HfNF (Pmn21, No. 31) by optB88-vdW -> calculated band gap 2.8 eV
ordered GaTe0.5Se0.5, 2D form by HSE06+D3(BJ) -> calculated band gap 2.2 eV
SnSiO4 (I-4), (100) surface, 7.9 Å film by HSE06@PBE -> calculated band gap 4.8 eV
ordered TaAs0.5P0.5 (010) (Imm2, No. 44), t_film = 6.7 Å by LDA -> calculated band gap 0.0 eV
ordered AlP0.6As0.4 (11-20) (R3m, No. 160), t_film = 7.9 Å by HSE -> calculated band gap 1.9 eV
platinum disulphide (P-3m1, No. 164), 2D form, 3-layer slab by HSE -> calculated band gap 1.1 eV; vs observed: PtS2 (1T layered, P-3m1): band gap = 1.03 eV (few layers, film, 3.8 nm, 77 K, STS)
MoWSe2Te2 (Pm, No. 6), 2D form, 2-layer slab by GLLB-SC -> calculated band gap 1.6 eV
gallium monophosphide (110), t_film = 5.8 Å by LDA (VWN) -> calculated band gap 0.3 eV; vs observed: bulk GaP (F-43m): band gap = 2.24 eV (300 K)